Formula & Space group & Case & Theory & Remark & Result & experiment \\
\hline
Pb2TiTaO6 & P4/mmm & - & LDA & - & density of states within about 0.2 eV of the Fermi level 0.280 states/eV per atom & - \\
Mg4Hg4S5Se3 & R3m & - & PBEsol & - & density 5.319 g/cm³; mean distance to the nearest neighbour 2.512 Å; lattice constant a 4.166 Å; lattice constant c 80.83 Å; mean distance from the Hg site to its 4 nearest neighbours 2.569 Å & - \\
RuPtS$_{4}$ (ruthenium platinum sulfide) & Cmmm & under 6 GPa & PET-OMat-S (machine-learned potential) & - & volume 17.4 Å³ per atom & - \\
ordered W$_{0.5}$Mo$_{0.5}$SeTe & P$\bar{6}$m2 & +2.4% biaxial strain parallel to (0001) & rev-vdW-DF2 & doubtful: the gap is so narrow that the bands may be inverted & hole mass (harmonic mean over directions) 0.899 m_e & - \\
niobium diarsenide & I4/mmm & - & PBE & without LO-TO splitting & top optical phonon 206 cm⁻¹ & NbAs2 (monoclinic, C2/m): highest zone-centre phonon 300 cm⁻¹ (single crystal, 10 K, polarized Raman scattering) \\
sulfur tetrafluoride & P2$_{1}$2$_{1}$2$_{1}$ & - & PBE+D3(BJ) & - & hole mass (harmonic mean over directions) 3.876 m_e & - \\
Bi$_{2}$OSeTe & R3m & - & PBE+D3(BJ) & - & energy of formation -0.51 eV per atom & - \\
MgPbZn$_{3}$S$_{5}$ (magnesium lead zinc sulfide) & R3m & - & PW91 & without LO-TO splitting & top optical phonon 375 cm⁻¹ & - \\
Sc$_{6}$CoTe$_{2}$ (scandium cobalt telluride) & P$\bar{6}$2m & - & PBEsol & - & density of states within about 0.2 eV of the Fermi level 1.240 states/eV per atom & - \\
InBN2 & P3m1 & - & rev-vdW-DF2 & - & volume 13.0 Å³ per atom & - \\
α-lithium nitride & - & -3% biaxial strain parallel to (10$\bar{1}$0) & PBE0 & - & computed smallest direct gap 3.184 eV & - \\
α-zinc chloride & - & - & LDA & - & volume 22.0 Å³ per atom & ZnCl2 (P21/c): volume 25.33 Å³/atom (diffraction) \\
Fe$_{3}$Co$_{3}$Mg$_{2}$C$_{2}$ (iron cobalt magnesium carbide) & P4mm & -0.5% uniaxial strain parallel to [110] & PBEsol & - & lattice constant a 3.746 Å; lattice constant c 7.518 Å; density 6.562 g/cm³; mean distance to the nearest neighbour 2.022 Å; shortest distance from Co to its first shell of neighbours 1.871 Å; longest distance from Co to its first shell of neighbours 1.884 Å & - \\
Ga2SeS & P-3m1 & - & LDA & - & volume 22.2 Å³ per atom & - \\
GaLuO$_{3}$ (gallium lutetium oxide) & R3 & - & MACE-MPA-0 (machine-learned potential) & - & lowest optical phonon at the zone centre (negative if imaginary) 97.17 cm⁻¹ & - \\
Fe & Im-3m & -0.8% biaxial strain in the (001) plane & WC & - & density of states within about 0.2 eV of the Fermi level 0.923 states/eV per atom; mean Fermi velocity 4.429 10⁵ m/s; spin polarisation near the Fermi level 37.58 %; largest spin moment on one atom 2.027 μB & unstrained Fe (Im-3m): ordered moment 2.2 μB (for Fe, polarized neutron diffraction) \\
ordered Mg$_{0.5}$Zn$_{0.5}$O & P3m1 & - & LAK & doubtful: it includes the strain energy of another functional's geometry & energy of formation -2.37 eV per atom & - \\
rhombohedral indium oxide & - & under biaxial strain of +3.6% in the (0001) plane, other dimensions fixed & PBEsol & - & computed smallest direct gap 0.578 eV & unstrained In2O3 (cubic bixbyite, Ia-3): band gap 2.7 eV (single crystal, photoemission) \\
nickeline (nickel arsenide) & - & - & LDA & - & volume 13.6 Å³ per atom & volume 14.07 Å³/atom (diffraction) \\
Hf2Ru2AsP & P-6 & +2% biaxial strain in the (0001) plane & LDA & - & lattice constant a 6.502 Å; lattice constant c 7.514 Å; density 12.04 g/cm³; mean distance to the nearest neighbour 2.534 Å; shortest distance from P to its first shell of neighbours 2.437 Å; longest distance from P to its first shell of neighbours 2.712 Å & - \\
zincblende germanium carbide & F$\bar{4}$3m & - & GFN1-xTB (tight binding) & - & computed band gap 3.02 eV & - \\
NbSn$_{2}$O$_{6}$ (niobium tin oxide) & P$\bar{3}$m1 & - & MACE-MPA-0 (machine-learned potential) & doubtful: it relaxed to a cell whose proportions differ from the given one's by over 8% & shear modulus (Hill average) 59.67 GPa; Young's modulus (Hill average) 151.3 GPa; elastic constant C11 250.1 GPa; elastic constant C12 83.15 GPa; elastic constant C13 92.49 GPa; elastic constant C33 92.20 GPa & - \\
CoNi$_{4}$Si$_{10}$ (cobalt nickel silicide) & I4/m & +3% [001]/[100] shear strain & r2SCAN & - & density of states within about 0.4 eV of the Fermi level 0.201 states/eV per atom; energy relative to the unstrained cell 4.273 meV/atom; shear stress 3.638 GPa & - \\
W3Mo2Si10 & Fmmm & - & PBE & - & density of states within about 0.4 eV of the Fermi level 0.124 states/eV per atom & - \\
Pd$_{3}$TeO$_{6}$ & R3 & - & r2SCAN & - & volume 12.6 Å³ per atom & - \\
ordered In$_{0.5}$Ga$_{0.5}$P$_{0.5}$Sb$_{0.5}$ & Pmm2 & +1.6% biaxial strain parallel to (010) & PET-MAD-S 1.6 (machine-learned potential) & without LO-TO splitting & top optical phonon 294 cm⁻¹ & - \\
GdTiO$_{3}$ (gadolinium titanium oxide) & Pm$\bar{3}$m & - & MACE-MPA-0 (machine-learned potential) & - & energy of formation -3.20 eV per atom & - \\
CSi$_{3}$ & R3m & -1.2% biaxial strain parallel to (0001) & PBEsol & - & volume 14.2 Å³ per atom & - \\
Ir$_{2}$Co$_{2}$P (iridium cobalt phosphide) & Ccc2 & - & PBE & - & energy of formation -0.06 eV per atom & - \\
Re-Cr compound Re$_{2}$Cr & P$\bar{3}$m1 & -1.2% biaxial strain parallel to (10$\bar{1}$0) & PBE & - & computed band gap 0.00 eV & - \\
Pb$_{4}$C$_{3}$Ge & P$\bar{4}$m2 & +2% biaxial strain parallel to (001) & r2SCAN & - & lattice constant a 3.954 Å; lattice constant c 11.34 Å; density 8.776 g/cm³; mean distance to the nearest neighbour 2.394 Å; shortest distance from Ge to its first shell of neighbours 2.703 Å; longest distance from Ge to its first shell of neighbours 2.703 Å & - \\
Ba$_{2}$SrTi$_{3}$O$_{9}$ (barium strontium titanium oxide) & Cm & -1% biaxial strain parallel to (001) & MACE-MPA-0+D3(BJ) (machine-learned potential) & - & volume 12.5 Å³ per atom & - \\